Computed values

Q: What does TASK give for Ba2ZrPdO6 (Fm-3m, No. 225)?
A: The theoretical E_g (direct) is 1.526 eV.

Q: What does r²SCAN give for TiTaO4 (P21212, No. 18)?
A: The volume per atom is 11.2 A^3/atom.

Task: estimate the GGA-PBEsol result for Mg2LaAs2 (P-3m1, No. 164) (+1.5% isotropic strain within the (0001) plane).
Answer: volume per atom 24.0 A^3/atom

Task: estimate the revTPSS result for MgLa2CrO6 (R-3, No. 148).
Answer: average DOS within approximately ±0.2 eV of the Fermi level 0.507 states/eV per atom, spin polarization near the Fermi level 100 % and largest local magnetic moment (spin contribution) 1.919 Bohr magnetons

Q: What does GGA-PBEsol give for TiW2CrN4 (P3m1, No. 156)?
A: The volume per atom is 9.4 A^3/atom.

Task: estimate the PET-OMat-S (machine-learned potential) result for Mo2RhCo5 (Amm2, No. 38).
Answer: G_H 118.7 GPa, aggregate Young's modulus Y (VRH) 304.2 GPa, Poisson's ratio ν_H in the Hill approximation 0.281, longitudinal sound speed in the polycrystalline material 6.189 km/s, shear sound speed (polycrystalline) 3.413 km/s and Debye temperature from elastic constants 494.5 K

Task: estimate the HSE result for Y2HfN2S2 (I4/mmm, No. 139) (remark: doubtful: it includes the strain energy of another functional's geometry).
Answer: ΔH_f -1.95 eV per atom

Task: estimate the HSE result for CrZn (P4/nmm, No. 129) (moments alternating up-down-up-down).
Answer: largest local magnetic moment (spin contribution) 1.344 Bohr magnetons

Q: What does HSEsol give for LiFeBr2I2 (C2, No. 5) (remark: doubtful: the k-points may have missed a band edge, or a crossing of bands)?
A: The m_h* (harmonic average over directions) is 2.912 m₀.

Q: What does vdW-DF2 give for Mg4ZnS5 (R3m)?
A: The m_h* (harmonic average over directions) is 0.649 m₀.

Task: estimate the WC result for HfIr7 (Fm-3m, No. 225).
Answer: average DOS within approximately ±0.2 eV of the Fermi level 0.747 states/eV per atom

Task: estimate the MVS result for HI3 (P21/m, No. 11).
Answer: median of the optical transition energies 5.049 eV

Task: estimate the r2SCAN+rVV10 result for orthorhombic FeB4 (-3% isotropic strain within the (001) plane).
Answer: theoretical energy gap 0.00 eV
Experiment gives unstrained FeB4 (Pnnm) a band gap of 0 eV (a metal, no gap).

Task: estimate the PET-MAD-S 1.6 (machine-learned potential) result for BaMgNi5P2 (P4/mmm, No. 123).
Answer: volume per atom 15.6 A^3/atom

Task: estimate the HSE result for Pb2ZnNSb (P21/m, No. 11).
Answer: theoretical energy gap 0.00 eV

Task: estimate the MS1 result for Co2Pt4AuCu (P4mm, No. 99).
Answer: average DOS within approximately ±0.2 eV of the Fermi level 0.625 states/eV per atom, spin polarization near the Fermi level -25.43 % and largest local magnetic moment (spin contribution) 2.145 Bohr magnetons

Q: What does PET-OMat-S+D3(BJ) (machine-learned potential) give for PbCd2SSe2 (Cm, No. 8)?
A: The ΔH_f is -0.49 eV per atom.

Task: estimate the r²SCAN result for TlRbSn2O3 (R-3m, No. 166).
Answer: ΔH_f -1.33 eV per atom

Task: estimate the SevenNet-l3i5 (machine-learned potential) result for Co3Ni5Al4 (P3m1, No. 156).
Answer: volume per atom 11.6 A^3/atom

Q: What does r²SCAN give for GaB2NAs2 (P3m1)?
A: The volume per atom is 13.1 A^3/atom.

Q: What does r2SCAN+D3(BJ) give for C13H9BrN2O2S (P21/c)?
A: The volume per atom is 10.8 A^3/atom.
In experiments on it, the volume is 11.37 Å³/atom (294 K, diffraction).

Task: estimate the GGA-PBEsol result for IrNi (I41/amd, No. 141).
Answer: elastic modulus C13 237.1 GPa, elastic modulus C33 505.9 GPa, elastic modulus C44 187.6 GPa, Poisson's ratio ν_H in the Hill approximation 0.295, longitudinal sound speed in the polycrystalline material 5.500 km/s and shear sound speed (polycrystalline) 2.965 km/s

Q: What does LAK give for PtPdSi (Pnma, No. 62)?
A: The average DOS within approximately ±0.4 eV of the Fermi level is 0.174 states/eV per atom.

Q: What does LDA give for AlGaTe2 (Cm, No. 8) (+3% isotropic strain within the (001) plane)?
A: The electron band mass is 0.09 m₀.

Task: estimate the GGA-PBEsol result for Co3CuNi4 (Cm).
Answer: ΔH_f 0.04 eV per atom

Q: What does HSE give for K2PdNiH6 (P-3m1, No. 164)?
A: The volume per atom is 13.9 A^3/atom.

Task: estimate the HSE result for FeSeO (P21/c, No. 14).
Answer: ΔH_f -0.45 eV per atom

Q: What does r²SCAN give for BAl3PSb3 (R3m, No. 160)?
A: The ΔH_f is 0.14 eV per atom.

Q: What does PET-OMat-S (machine-learned potential) give for In4NP2As (I-42m)?
A: The volume per atom is 24.1 A^3/atom.

Q: What does HSE06+D3 give for C6H6INO (P21, No. 4) (at 1.5 GPa) (remark: doubtful: the cell may not be fully relaxed)?
A: The theoretical E_g (direct) is 4.514 eV.

Q: What does HISS give for Ag3P (Pm-3m) (remark: without LO-TO splitting)?
A: The ω_max(Γ) is 359 cm⁻¹.

Task: estimate the GFN1-xTB (tight binding) result for hcp Ru (+0.8% isotropic strain within the (0001) plane).
Answer: strain energy E_s 2.735 meV per atom and mean biaxial stress (tension positive) 3.553 GPa